Simulation summary

[DFT (PBE)] NaInO₂ in #166, (0001) in-plane biaxial strain of +2.4%: mean electronic relative permittivity = 4.091, long-wavelength refractive index (mean over directions) = 2.023
[DFT (r2SCAN)] willemite-II Si₃N₄, (001) in-plane biaxial strain of -1.5%: mean electronic relative permittivity = 4.375 [experimental value: unstrained Si3N4 (amorphous): electronic permittivity = 3.8]
[DFT (PBE)] YSc2InN4 in P2/m (remark: doubtful): mean electronic relative permittivity = 10.13, long-wavelength refractive index (mean over directions) = 3.183
[DFT (PBEsol)] cubic perovskite YAlO3 in Pm-3m: mean electronic relative permittivity = 4.682 [experimental value: YAlO3 (orthorhombic distorted perovskite (Pbnm), Pnma): electronic permittivity = 3.677 (single crystal, along a, 300 K, spectroscopic ellipsometry)]
[DFT (PBEsol)] h-ScN in P63/mmc, -3% uniaxial strain along [0001] (remark: doubtful): mean electronic relative permittivity = 8.392, long-wavelength refractive index (mean over directions) = 2.897 [experimental value: ScN (Fm-3m): electronic permittivity = 8.3 (film, spectroscopic ellipsometry); unstrained ScN (Fm-3m): refractive index = 2.46]
[PBE+D3] B1 MgS: mean electronic relative permittivity = 5.422, long-wavelength refractive index (mean over directions) = 2.329, birefringence (extraordinary less ordinary index) = 0.000 [experimental value: electronic permittivity = 5.11 (rock-salt), refractive index = 2.27 (halite structure, at 589 nm)]
[DFT (PBE)] TlI in #216: mean electronic relative permittivity = 3.435, long-wavelength refractive index (mean over directions) = 1.853, birefringence (extraordinary less ordinary index) = 0.000 [experimental value: TlI (Cmcm): electronic permittivity = 7.7 (square of refractive index, labelled sodium D line); TlI (β): refractive index = 2.78 (at 750 nm)]
[DFT (PBEsol)] ZrNiGe half-Heusler (remark: doubtful): mean electronic relative permittivity = 20.54
[DFT (PBE)] rock salt LiBr: mean electronic relative permittivity = 3.419, long-wavelength refractive index (mean over directions) = 1.849, birefringence (extraordinary less ordinary index) = 0.000 [experimental value: electronic permittivity = 3.22 (low temperature), refractive index = 1.784 (at 589.3 nm)]
[DFT (PBE)] CsBa₂AsBr₂ in #187, (0001) in-plane biaxial strain of +1.5% (remark: doubtful): mean electronic relative permittivity = 4.739
[DFT (PBEsol)] PbF₂ in #225, relaxed from the fluorite structure: mean electronic relative permittivity = 3.387, long-wavelength refractive index (mean over directions) = 1.840, birefringence (extraordinary less ordinary index) = 0.000 [experimental value: electronic permittivity = 2.9 (fluorite, approximate value), refractive index = 1.766 (at 589 nm, cation coordination 8, mean if anisotropic)]
[DFT (PBE)] hawleyite (CdS), under 4 GPa (remark: doubtful): mean electronic relative permittivity = 6.123, long-wavelength refractive index (mean over directions) = 2.475 [experimental value: CdS (hawleyite, F-43m) at ambient pressure: refractive index = 2.5 (at 589 nm); CdS (zincblende, F-43m) at ambient pressure: electronic permittivity = 5.27]
[DFT (PBE)] SrHfO3 in Pm-3m, on the lattice of SrTiO3: mean electronic relative permittivity = 4.380, long-wavelength refractive index (mean over directions) = 2.093, birefringence (extraordinary less ordinary index) = 0.000
[DFT (PBEsol)] In₂AlP₂As in #44, uniaxially strained by -3% along [010] (remark: doubtful): mean electronic relative permittivity = 10.83, long-wavelength refractive index (mean over directions) = 3.291
[DFT (r2SCAN)] HfSiC₂ in #156 (remark: doubtful): mean electronic relative permittivity = 11.26, long-wavelength refractive index (mean over directions) = 3.355
[DFT (PBEsol)] Ag₂PdBr₄ in #123, constrained to the K₂PdBr₄ lattice (remark: doubtful): mean electronic relative permittivity = 4.802, long-wavelength refractive index (mean over directions) = 2.191